| compound | symmetry | system | observed | method | remark | result |
|---|---|---|---|---|---|---|
| Sr2HfNiO6 | P4/mmm | - | - | MS0 | - | calculated energy gap 0.00 eV |
| Ba3SrTa2O9 | P63/m | +2.4% biaxial strain in the (0001) plane | unstrained Ba3SrTa2O9 (P63/m): volume = 16.35 Å³/atom (diffraction) | SevenNet-l3i5 (machine-learned potential) | - | atomic volume 17.4 A^3/atom |
| Pt3 Se6 Te2 Zr1 | P3m1, no. 156 | - | - | HSE06+D3(BJ) | doubtful: it includes the strain energy of another functional's geometry | formation enthalpy -0.71 eV/atom |
| O2 Si1 | P1, no. 1 | +1% uniaxial strain along [100] | - | r²SCAN | - | strain energy 0.502 meV per atom; uniaxial normal stress (compression negative) 1.154 GPa |
| C15 ZrCo₂ | Fd3̄m, no. 227 | - | - | WC | - | near-Fermi-level density of states (DOS, window half-width ≈ 0.2 eV) 1.268 states/eV per atom |
| elpasolite Cs2NaYBr6 | Fm-3m | +0.8% biaxial strain in the (001) plane | unstrained Cs2NaYBr6 (Fm-3m): volume = 36.12 Å³/atom (diffraction) | BLYP | - | atomic volume 39.1 A^3/atom |
| Be4 S2 Se3 Zn1 | I4̄m2, no. 119 | - | - | SevenNet-l3i5 (machine-learned potential) | - | atomic volume 17.4 A^3/atom |
| InScB2N4 | P3m1 | - | - | MACE-MPA-0 (machine-learned potential) | - | wavenumber of the lowest-lying optical phonon at the Brillouin zone centre (negative if imaginary) -36.62 cm⁻¹ |
| C1 Hf1 Si1 Zr1 | R3m, no. 160 | on the lattice of HfTaCSi | - | TPSS | - | near-Fermi-level density of states (DOS, window half-width ≈ 0.2 eV) 0.309 states/eV per atom; mean magnitude of the group velocity on the Fermi surface 6.168 10⁵ m/s |
| Ba2 Ir3 O8 | C2/m, no. 12 | +2.4% biaxial strain in the (001) plane, other dimensions held | - | r²SCAN | doubtful: the average over energy may be far from the value at the Fermi level itself, and can even change the other way | near-Fermi-level density of states (DOS, window half-width ≈ 0.4 eV) 0.454 states/eV per atom |
| Al1 Ge2 O6 Ta1 | R3̄, no. 148 | R-3 order with 0% unlike pairs | - | HSE | doubtful: it includes the strain energy of another functional's geometry | energy relative to the ordered R3 structure 185.7 meV per atom |
| S7 Si2 Y2 | C2/m, no. 12 | - | - | DFT-LDA | doubtful: it includes the strain energy of another functional's geometry | formation enthalpy -1.27 eV/atom |
| TaW3Cu2 | Cmmm | +3% uniaxial strain along [010] | - | r²SCAN | - | maximum first-shell bond length around copper 3.214 Å; ⟨ε_⊥⟩ -0.787 % |
| zincblende BeSe | F4̄3m, no. 216 | - | - | WC | - | atomic volume 16.9 A^3/atom |
| As6 Ge3 Mg4 P2 Si1 | P1, no. 1 | -1.5% uniaxial strain along [001] | - | r²SCAN | - | atomic volume 23.5 A^3/atom |
| Mo1 Ni1 Pt3 | C2/c, no. 15 | - | - | EAM (force field) | - | wavenumber of the lowest-lying optical phonon at the Brillouin zone centre (negative if imaginary) -43.58 cm⁻¹ |
| Au1 Pt4 U1 | F4̄3m, no. 216 | - | - | PET-OMat-S (machine-learned potential) | - | wavenumber of the lowest-lying optical phonon at the Brillouin zone centre (negative if imaginary) 30.86 cm⁻¹ |
| chalcopyrite-type CuPN₂ | - | +1.6% biaxial strain in the (100) plane, other dimensions held | - | TASK | - | conduction-band effective mass 0.39 m0 |
| CsPbI3 | Cmcm | - | - | GGA-PBEsol | - | speed of sound (shear waves, polycrystal) 1.090 km/s; Debye temperature from elastic constants 102.6 K |
| Cd1 Pb2 S4 Sn1 | P4mm, no. 99 | +1% biaxial strain in the (001) plane | - | GGA-PBEsol | - | atomic volume 24.3 A^3/atom |
| Au2 Hg2 La1 | I4/mmm, no. 139 | - | - | GGA-PBEsol | - | atomic volume 23.1 A^3/atom |
| TiTe2 | Pa-3 | - | TiTe2 (P-3m1): volume = 26.76 Å³/atom (diffraction) | DFT-LDA | doubtful | atomic volume 24.8 A^3/atom |
| Ag2 Mn1 O6 Te1 | R3, no. 146 | - | - | PBEsol+DMFT | - | largest persistent d-electron local moment in the paramagnet 2.974 μB; max. d-shell μ_inst 3.162 μB |
| tetragonal CaTiO₃ perovskite | - | - | CaTiO3 (Pnma): formation enthalpy = -397.4 kcal/mol, or -3.447 eV/atom | GGA-PBEsol | - | formation enthalpy -3.27 eV/atom |
| Cu2 Pd3 | R3̄m, no. 166 | - | - | HISS | - | calculated energy gap 0.00 eV |
| Br2 Cs1 Cu1 I1 | I4/mmm, no. 139 | - | - | GAM | - | atomic volume 38.6 A^3/atom |
| Ag1 Au3 Co3 | I4mm, no. 107 | - | - | PET-OMat-S (machine-learned potential) | without LO-TO splitting | ω_max(Γ) 221 cm⁻¹ |
| C4 Ge5 Si7 | Pm, no. 6 | at 15 GPa | - | GGA-PBEsol | - | near-Fermi-level density of states (DOS, window half-width ≈ 0.4 eV) 0.132 states/eV per atom |
| CsKTi2O12I2 | C2 | - | - | HSE | - | calculated E_g^dir 3.816 eV |
| Sc2 Se3 | Immm, no. 71 | on the lattice of Ag2Se3 | unstrained Sc2 Se3 (Fddd): band gap = 2.13 eV | HSE03+SOC | - | calculated energy gap 0.00 eV |
| Ag1 Br2 Cl2 K2 Li1 | Pmm2, no. 25 | - | - | PET-OMat-S (machine-learned potential) | - | formation enthalpy -1.55 eV/atom |
| W2Ir3Co3 | P-6m2 | - | - | PET-OMat-S (machine-learned potential) | - | formation enthalpy -0.23 eV/atom |